First-principles data

formula & space group & system & lab value & theory & remark & result \\
\hline
A15 W$_3$Si & - & - & - & WC & - & cell volume per atom 15 Å³/atom \\
monoclinic In$_4$Se$_3$S & P2/m, No. 10 & free-standing 2D crystal, 1 ML & - & HSE12s & - & calculated smallest valence-to-conduction band gap at the same k-point 2.493 eV \\
La4Sn3 & I-43d & - & - & BEEF-vdW & - & electronic DOS in a window of about ±0.4 eV centered on the Fermi energy 0.711 states/eV per atom \\
Hf2TiGa2 & P4/mbm & - & - & r2SCAN+D3(BJ)-ATM & - & magnetic moment 0.4 μB per atom \\
monoclinic TiSnS$_4$ & P2$_1$/c, No. 14 & - & - & N12 & - & electronic DOS in a window of about ±0.4 eV centered on the Fermi energy 0.403 states/eV per atom \\
monoclinic Cs$_2$TlAs & P2$_1$/m, No. 11 & (010) slab, 5.0 Å thin film & - & HSE06 & - & calculated smallest valence-to-conduction band gap at the same k-point 0.906 eV \\
rock salt MgO & - & - & band gap = 7.8 eV (magnesia) & LDA+U & - & calculated largest eigenvalue gap in the neighborhood of the Fermi level 4.699 eV; calculated gap between the highest occupied and lowest unoccupied levels 4.699 eV \\
Ba2 O6 Ru1 Sc1 & Fm-3m, #225 & La on the Ba site, 1 in 6 & - & PBEsol+DMFT & not the ground state & maximum long-time d-shell magnetic moment in the paramagnetic phase 2.377 Bohr magnetons; largest instantaneous d-shell magnetic moment 2.686 Bohr magnetons \\
Hf2Ti2CN3 & R3m & neutral Hf-on-Ti antisite (next to 6 N), 32-atom cell & - & r2SCAN & - & electronic DOS in a window of about ±0.4 eV centered on the Fermi energy 0.314 states/eV per atom \\
tetragonal MnRu$_5$Ga$_4$ & P4/mmm, No. 123 & (101) slab, 11.7 Å thin film & - & PBEsol & - & electronic DOS in a window of about ±0.2 eV centered on the Fermi energy 0.831 states/eV per atom; degree of spin polarisation around E$_F$ 15.93 %; largest local magnetic moment (spin contribution) 2.821 Bohr magnetons \\
orthorhombic Sr$_3$VN$_3$ & Cmcm, No. 63 & neutral N-site vacancy (site 1 of 2), simulation box of 28 atoms & - & BLYP & - & net spin magnetisation per cell 1 Bohr magnetons \\
trigonal VMo$_2$CrN$_4$ & P3m1, No. 156 & (11-20) slab, 4.2 Å thin film & - & PBEsol & - & surface energy 2.9 J/m^2 \\
cubic Ru$_3$Sn$_7$ & Im-3m, No. 229 & Pd atom occupying a Ru lattice site, 1/12 substitution & - & MS1 & doubtful: it includes the strain energy of another functional's geometry & energy of substitution -1.0 eV \\
hexagonal YRuP & P-62m, No. 189 & Au atom occupying a Ru lattice site, 1/9 substitution & - & r2SCAN & - & energy of substitution 0.7 eV \\
tetragonal Mg$_4$LaGa$_3$ & P4/mmm, No. 123 & neutral Ga-on-Mg antisite, simulation box of 32 atoms & - & r2SCAN & - & electronic DOS in a window of about ±0.4 eV centered on the Fermi energy 0.304 states/eV per atom \\
hexagonal Zr$_5$AgSn$_3$ & P6$_3$/mcm, No. 193 & Cd atom occupying an Ag lattice site, 1/4 substitution & - & OFR2 & - & electronic DOS in a window of about ±0.4 eV centered on the Fermi energy 0.752 states/eV per atom \\
orthorhombic Hf$_2$Zr$_4$Si$_3$ & Amm2, No. 38 & - & - & HSE06 & - & longitudinal sound velocity v$_l$ (polycrystalline) 5.830 km/s; transverse sound velocity v$_t$ of the polycrystalline aggregate 3.433 km/s; Θ$_D$ (elastic) 421.6 K \\
Sc2Cu2Sn & P4/mbm & (101) surface, 4.7 Å film & - & PBEsol & - & electronic DOS in a window of about ±0.2 eV centered on the Fermi energy 1.067 states/eV per atom \\
tetragonal Au$_2$AgZn & P4/mmm, No. 123 & - & - & BEEF-vdW & - & electronic DOS in a window of about ±0.2 eV centered on the Fermi energy 0.271 states/eV per atom; average Fermi velocity 10.64 10⁵ m/s \\
alpha′-CoFe & - & Si atom occupying a Fe lattice site, 1/16 substitution & - & r2SCAN & - & energy of substitution -0.6 eV \\
trigonal Hf$_2$TaNb$_3$N$_6$ & P3m1, No. 156 & neutral N-site vacancy (site 3 of 6), simulation box of 48 atoms & - & r2SCAN+SOC & - & electronic DOS in a window of about ±0.4 eV centered on the Fermi energy 0.272 states/eV per atom \\
rhombohedral Mg$_2$Cd$_3$Se$_3$Te$_2$ & R3m, No. 160 & (11-20) slab, 6.6 Å thin film & - & TM & - & ionization energy 5.6 eV \\
monoclinic Co2NiPtB4 & Cm, monoclinic & - & - & r2SCAN & - & K$_0$ 296 GPa \\
tetragonal HfZr$_2$TiN$_4$ & P4mm, No. 99 & (110) slab, 9.0 Å thin film & - & optB88-vdW & doubtful: it includes the strain energy of another functional's geometry & surface energy 1.7 J/m^2 \\
tetragonal VPtGa & I4mm, No. 107 & neutral Pt-on-Ga antisite, simulation box of 27 atoms & - & r2SCAN & - & mean outward relaxation of the nearest neighbours around the defect 0.000 angstrom; maximum host-atom displacement Δr$_{max}$ 0.159 angstrom \\
cubic Y$_4$RhAl & F-43m, No. 216 & Ge atom occupying an Al lattice site, 1/4 substitution & - & HSE06 & - & energy of substitution -0.3 eV \\
AlP3 & R-3m & (0001) surface, 9.1 Å film & - & LDA & doubtful: it includes the strain energy of another functional's geometry & surface energy 0.6 J/m^2 \\
scheelite-type CaMoO$_4$ & I4$_1$/a, No. 88 & Se atom occupying an O lattice site, 1/16 substitution & undoped CaMoO4 (tetragonal scheelite, I41/a): band gap = 3.79 eV (powder, UV-vis diffuse reflectance) & DD-RSH-CAM & - & calculated largest eigenvalue gap in the neighborhood of the Fermi level 4.425 eV; calculated gap between the highest occupied and lowest unoccupied levels 4.425 eV \\
tetragonal MgC$_2$ & P4$_2$/mnm, No. 136 & (100) slab, 3.9 Å thin film & - & HISS & - & calculated E$_g$ 5.3 eV \\
HfNbMn2 & Fm-3m & - & - & SevenNet-0 (machine-learned potential) & - & cell volume per atom 15 Å³/atom \\
hexagonal Sc$_4$C$_2$SbTe & P-6m2, No. 187 & (11-20) slab, 5.2 Å thin film & - & r2SCAN+SOC & doubtful & vacuum work function 3.8 eV \\
cubic ZrRhCuIn & F-43m, No. 216 & (110) slab, 4.5 Å thin film & - & PBEsol & - & vacuum work function 4.1 eV \\